With rVV10, we obtain for C<sub>12</sub>H<sub>4</sub>I<sub>4</sub>Te<sub>2</sub>S<sub>4</sub> in P-1 (remark: doubtful) a reciprocal of the direction-averaged inverse hole effective mass of 1.063 m_e. Calculations on VPd<sub>3</sub> in P6<sub>3</sub>/mmc with OFR2 yield a net magnetic moment μ of 0.0 μB per atom. Calculations on Nb2GaC in R-3m with PBEsol yield a ΔH<sub>f</sub> of -0.5 eV per atom. With PBEsol+DMFT, we obtain for CrFe<sub>3</sub>Se<sub>4</sub> in P-43m a maximum PM-phase persistent d-shell moment of 2.394 Bohr magnetons and a maximum equal-time d-shell moment of 2.666 Bohr magnetons. With MVS, we obtain for AlB2-type tantalum diboride (-0.5% uniaxial strain along [0001]) a density of states within about 0.2 eV of the Fermi energy of 0.348 states/eV per atom and an average electron speed at the Fermi level of 8.503 10⁵ m/s. Calculations on Bi<sub>5</sub>SiS<sub>5</sub> in C2/m with r2SCAN yield a density of states within about 0.4 eV of the Fermi energy of 0.364 states/eV per atom. With PBEsol, we obtain for NaAg2TlSe2 in P-3m1 an elastic constant C<sub>44</sub> of 14.49 GPa, a ν (Hill average) of 0.324, a polycrystalline longitudinal sound velocity of 2.851 km s⁻¹, a transverse elastic wave velocity in the polycrystal of 1.455 km s⁻¹ and a Debye temperature from elastic wave velocities of 169.7 K. With PET-OMAD-S+D3(BJ) (machine-learned potential), we obtain for ruthenium tetroxide (RuO<sub>4</sub>) in C2/c (+2% biaxial strain in the (001) plane) a volume of 15 Å³/atom. With HSE06, we obtain for ZnGa2S2TeSe in P1 (-0.8% uniaxial strain along [001]) a volume of 24 Å³/atom. Calculations on AlSbSiS in P3m1 (on the lattice of AlAsSiS) with PBEsol+D3 yield a density of states within about 0.2 eV of the Fermi energy of 0.152 states/eV per atom and an average electron speed at the Fermi level of 4.470 10⁵ m/s. Calculations on Ti<sub>2</sub>PdNiSi<sub>4</sub> in Pm with PBEsol yield a calculated band gap E<sub>g</sub> of 0.0 eV. Calculations on BaAg<sub>2</sub>MnS<sub>4</sub> in I222 (+0.75% shear strain between [001] and [100]) with PBEsol yield a density of states within about 0.2 eV of the Fermi energy of 0.372 states/eV per atom, a spin polarization around the Fermi energy of 86.34 %, a largest on-site spin moment of 2.852 Bohr magnetons, an E(ε) − E(0) of 0.037 meV atom⁻¹ and a shear stress σ<sub>s</sub> of 0.072 GPa. Calculations on Pt<sub>7</sub>Sn in Fm-3m with PET-OMat-S (machine-learned potential) yield a ΔH<sub>f</sub> of -0.2 eV per atom. Calculations on ZnLi<sub>7</sub> in Fm-3m with RPA@r²SCAN (remark: doubtful: it includes the strain energy of another functional's geometry) yield a ΔH<sub>f</sub> of 0.0 eV per atom. With r2SCAN, we obtain for bismuth niobate (BiNbO<sub>4</sub>) in Cmc2<sub>1</sub> (remark: doubtful: the result may have an error that comes from the set-up or the analysis) an electron effective mass of 0.90 m_e. Calculations on FeMn<sub>3</sub>Ni<sub>3</sub> in P1 (on the lattice of FeMn3Pd3) with HSE06 yield a density of states within about 0.4 eV of the Fermi energy of 0.354 states/eV per atom, a spin polarization around the Fermi energy of 4.57 % and a largest on-site spin moment of 4.344 Bohr magnetons. With PBEsol, we obtain for BaBiCuS<sub>2</sub>Se in Cmcm a volume of 25 Å³/atom. Calculations on LiVPtZn in F-43m (on the lattice of LiNbPtZn) with HSE12s yield a calculated direct band gap of 0.624 eV. With HSE06+BSE, we obtain for K2O in Pnma a median optical transition energy of 5.642 eV. Calculations on BeCdGeO<sub>4</sub> in I-4 with r2SCAN yield an elastic constant C<sub>13</sub> of 82.71 GPa, an elastic constant C<sub>33</sub> of 108.2 GPa, an elastic constant C<sub>44</sub> of 56.05 GPa, a ν (Hill average) of 0.306, a polycrystalline longitudinal sound velocity of 5.822 km s⁻¹ and a transverse elastic wave velocity in the polycrystal of 3.075 km s⁻¹. With r2SCAN, we obtain for NiCo<sub>2</sub>Pd in P3m1 a net magnetic moment μ of 1.2 μB per atom. Calculations on Mn<sub>6</sub>CAs<sub>2</sub> in P-31m (at 10 GPa) with MACE-MPA-0 (machine-learned potential) yield a volume of 11 Å³/atom. With r²SCAN+D3(BJ)-ATM, we obtain for ScAgCu<sub>2</sub>F<sub>8</sub> in I-4 (+1.2% biaxial strain in the (001) plane) a largest on-site spin moment of 0.765 Bohr magnetons, an E(ε) − E(0) of 1.735 meV atom⁻¹ and a mean in-plane stress σ<sub>∥</sub> (positive = tensile) of 1.934 GPa. Calculations on Ga<sub>4</sub>Si<sub>2</sub>TeSe in I-4 with HSE06 yield a cell parameter a of 5.805 angstrom, a lattice parameter c of 11.67 angstrom, a crystal density of 4.574 g/cm³, an average nearest-neighbor distance of 2.458 angstrom, a d<sub>min</sub>(Si–first shell) of 2.390 angstrom and a longest Si bond length in the first coordination shell of 2.410 angstrom. With r2SCAN, we obtain for NaAg<sub>2</sub>GeSi in I4mm a density of states within about 0.2 eV of the Fermi energy of 0.407 states/eV per atom. With r2SCAN, we obtain for Sc4ZrFe5 in P4/mmm (at 2 GPa) a net magnetic moment μ of 0.7 μB per atom. Calculations on FeSn<sub>8</sub> in P-62m with PBEsol yield a ΔH<sub>f</sub> of 0.0 eV per atom. Measurements on TiTe2 (1T, CdI2-type trigonal, P-3m1) find a bulk modulus of 28.6 GPa (powder, high-pressure synchrotron XRD). Calculations on titanium ditelluride (TiTe<sub>2</sub>) in P6<sub>3</sub>/mmc with vdW-DF3-opt1 yield a bulk modulus K of 36 GPa. With rVV10, we obtain for InSbS<sub>2</sub> in R3m (+1.5% biaxial strain in the (0001) plane, other dimensions held) a reciprocal of the direction-averaged inverse hole effective mass of 0.325 m_e, an E(ε) − E(0) of 3.214 meV atom⁻¹ and a mean in-plane stress σ<sub>∥</sub> (positive = tensile) of 1.263 GPa. Calculations on Sr<sub>2</sub>AsF in R-3m with r2SCAN yield a ΔH<sub>f</sub> of -2.2 eV per atom. Calculations on 1T-ZrTe2 in P-3m1 (-0.8% uniaxial strain along [1-100]) with rSCAN yield a density of states within about 0.2 eV of the Fermi energy of 0.244 states/eV per atom and an average electron speed at the Fermi level of 4.140 10⁵ m/s. Calculations on In4GaB2P7 in Imm2 (+2% biaxial strain in the (010) plane) with LDA yield a calculated direct band gap of 0.261 eV.